AlGaIn2Ni12 (#139) was studied in PBEsol, where its lattice constant a equals 5.121 Å, its lattice constant c equals 14.30 Å, its density equals 9.127 g/cm³ and its mean distance to the nearest neighbour equals 2.492 Å.

Within r2SCAN, Cu2NiTa (#59) is found to have a lattice constant a of 4.291 Å, a lattice constant b of 5.218 Å, a lattice constant c of 4.553 Å, a density of 11.95 g/cm³ and a mean distance to the nearest neighbour of 2.524 Å.

C16H8F6O6S2 (#2) (P = 3 GPa) was studied in HSE06+D3, where its lattice constant a equals 5.588 Å, its lattice constant b equals 8.152 Å, its lattice constant c equals 9.255 Å, its density equals 2.121 g/cm³, its mean distance to the nearest neighbour equals 1.246 Å and its shortest distance from H to its first shell of neighbours equals 1.076 Å. Experiment gives C16H8F6O6S2 (P-1) a = 5.801, b = 8.592, c = 9.705 Å (single crystal, 100 K, single-crystal X-ray diffraction, on the paper's own axes).

Within PBEsol, Cu3Mn3Se8 (#166) (magnetic configuration: parallel) is found to have a lattice constant a of 7.066 Å, a lattice constant c of 18.02 Å, a density of 6.310 g/cm³ and a mean distance to the nearest neighbour of 2.374 Å.

AuCl3 (P21/c) was studied in r2SCAN+D3(BJ), where its lattice constant a equals 6.473 Å, its lattice constant b equals 10.94 Å, its lattice constant c equals 6.365 Å, its density equals 4.856 g/cm³, its mean distance to the nearest neighbour equals 2.283 Å and its β of the conventional cell equals 113.0 °. In experiments on AuCl3 (P21/c), a = 6.57, b = 11.04, c = 6.44 Å (X-ray cell quoted from Acta Cryst. 11, on the paper's own axes) and the density is 4.7 g/cm³.

Within r2SCAN, SbSc5 (#65) is found to have a lattice constant a of 4.447 Å, a lattice constant b of 14.13 Å, a lattice constant c of 4.491 Å, a density of 4.078 g/cm³, a mean distance to the nearest neighbour of 3.151 Å and a shortest distance from Sb to its first shell of neighbours of 3.160 Å.

Within r2SCAN, Pb2Ta (#70) (uniaxial [010] strain of +2%) is found to have a lattice constant a of 5.811 Å, a lattice constant b of 10.19 Å, a lattice constant c of 19.77 Å, a density of 13.51 g/cm³, a mean distance to the nearest neighbour of 2.973 Å and a shortest distance from Pb to its first shell of neighbours of 2.948 Å.

Cd2Pb3Sn3S8 (Pmm2) (+0.5% uniaxial strain along [100]) was studied in r2SCAN, where its lattice constant a equals 4.107 Å, its lattice constant b equals 11.61 Å, its lattice constant c equals 8.205 Å, its density equals 6.196 g/cm³, its mean distance to the nearest neighbour equals 2.816 Å and its shortest distance from Sn to its first shell of neighbours equals 2.791 Å.

Within r2SCAN, CaO8Pd4 (#166) is found to have a lattice constant a of 6.189 Å, a lattice constant c of 16.62 Å, a density of 5.366 g/cm³, a mean distance to the nearest neighbour of 2.066 Å, a shortest distance from O to its first shell of neighbours of 2.021 Å and a longest distance from O to its first shell of neighbours of 2.168 Å.

AgZn2AlTe4 (I-42m) was studied in r2SCAN, where its lattice constant a equals 6.231 Å, its lattice constant c equals 12.21 Å, its density equals 5.435 g/cm³ and its mean distance to the nearest neighbour equals 2.656 Å.

Within r2SCAN+rVV10, Se4TaTe2W2 (#156) is found to have a lattice constant a of 3.377 Å, a lattice constant c of 21.15 Å, a density of 8.899 g/cm³ and a mean distance to the nearest neighbour of 2.623 Å.

Within HSE06, Ag5As2CuS8 (#5) (P = 0.5 GPa) is found to have a lattice constant a of 8.081 Å, a lattice constant b of 10.73 Å, a lattice constant c of 8.094 Å, a density of 4.776 g/cm³, a mean distance to the nearest neighbour of 2.306 Å and a shortest distance from As to its first shell of neighbours of 2.168 Å.